Computed values

CoLaY (Immm, orthorhombic), uniaxially strained by +1.6% along [100], zero transverse strain | r2SCAN+rVV10 | DOS within ~0.2 eV of E_F 0.859 states/eV per atom | total energy per atom referenced to zero strain 1.952 meV atom⁻¹ | σ (uniaxial, tension positive) 1.435 GPa
Ga2NP (P3m1, trigonal), +1.2% isotropic strain within the (10-10) plane | PBEsol (remark: doubtful: the average over energy may be far from the value at the Fermi level itself, and can even change the other way) | DOS within ~0.2 eV of E_F 0.088 states/eV per atom
AlNbO6Pb2 (Fm-3m, cubic), +3.6% shear, axes [001] and [110] | PBEsol | total energy per atom referenced to zero strain 5.210 meV atom⁻¹ | shearing stress 3.873 GPa
B2Ti2V (P4/mbm, tetragonal) | PET-MAD-S 1.6 (machine-learned potential) | atomic volume 11 Å3/atom
Cl4Cu2Zn (P-42m, tetragonal) | AM05 | atomic volume 22 Å3/atom
Ag2S4W (I-42m, tetragonal), in the Ag2WSe4 lattice | HSE06 | theoretical smallest direct gap 2.510 eV
MoPtTi4 (P4/mmm, tetragonal) | LDA | theoretical band-gap energy 0.0 eV
Fe3Ge (Pm-3n, cubic) | LDA | DOS within ~0.4 eV of E_F 0.841 states/eV per atom | degree of spin polarisation around E_F -10.46 % | highest spin moment of any atom 2.251 μ_B; vs measured: Fe3Ge (Pm-3m): ordered moment = 2.2 μB (for Fe, magnetization and Mossbauer spectroscopy)
Mg2O5Zn3 (I4/mmm, tetragonal), +1% isotropic strain within the (001) plane | PET-OMAD-S+D3(BJ) (machine-learned potential) | atomic volume 9 Å3/atom
HgHBr (P1) | r2SCAN | ε_∞ (isotropic average) 3.655 | n_∞ (orientational average) 1.912
Bi2CaIn4 (C2/m, monoclinic) | PET-OMAD-S (machine-learned potential) | lowest zone-center optical phonon frequency (negative if imaginary) 39.99 cm^-1
AsCsGaH (P3m1, trigonal) | PET-MAD-S 1.6 (machine-learned potential) | maximum zone-centre vibrational frequency of the computational cell 1651 cm^-1
BeHMgSb (P3m1, trigonal) | HSE12 | lowest zone-center optical phonon frequency (negative if imaginary) 61.07 cm^-1
CdLaLuO6Si (R3, rhombohedral) | r2SCAN+D4 | ε_s 18
MgCd2Zn5Se8 (P3m1) | PBEsol | theoretical smallest direct gap 0.904 eV
Bi2O2Te (I4/mmm, tetragonal), +3% uniaxial deformation along [001] | TM | DOS within ~0.2 eV of E_F 0.064 states/eV per atom | total energy per atom referenced to zero strain 4.064 meV atom⁻¹ | σ (uniaxial, tension positive) 2.335 GPa
B4TaTi (P6/mmm, hexagonal) | PBEsol | ρλ figure of merit for c-axis transport 8.203 10⁻¹⁶ Ω m²
NbRh (P4/mmm, tetragonal), +2.4% shear, axes [100] and [001] | LDA | DOS within ~0.2 eV of E_F 0.832 states/eV per atom | mean carrier speed at the Fermi energy 5.985 10⁵ m/s
GeK3Se3 (C2/m, monoclinic), -3.6% isotropic strain within the (010) plane | r2SCAN | lowest zone-center optical phonon frequency (negative if imaginary) 49.54 cm^-1 | ε_∞ (isotropic average) 4.119 | n_∞ (orientational average) 2.030
SSeZn2 (R3m, rhombohedral), +2% isotropic strain within the (0001) plane | r2SCAN-L | atomic volume 22 Å3/atom
Cu2SrTe2 (P-3m1, trigonal) | r2SCAN (remark: doubtful) | m_e* 0.20 m₀
Be5MgS2Te4 (P3m1, trigonal) | MACE-MPA-0 (machine-learned potential) | elastic constant C44 14.34 GPa | isotropic Poisson ratio (VRH) 0.337 | polycrystalline P-wave velocity 4.522 km s⁻¹ | isotropic aggregate V_S 2.245 km s⁻¹ | Debye characteristic temperature from elastic data 268.9 K
GeHfO3 (R3m) | PBEsol | Debye characteristic temperature from elastic data 362.7 K
LaSSe (Cm, monoclinic) | r2SCAN | ε_∞ (isotropic average) 6.049 | n_∞ (orientational average) 2.459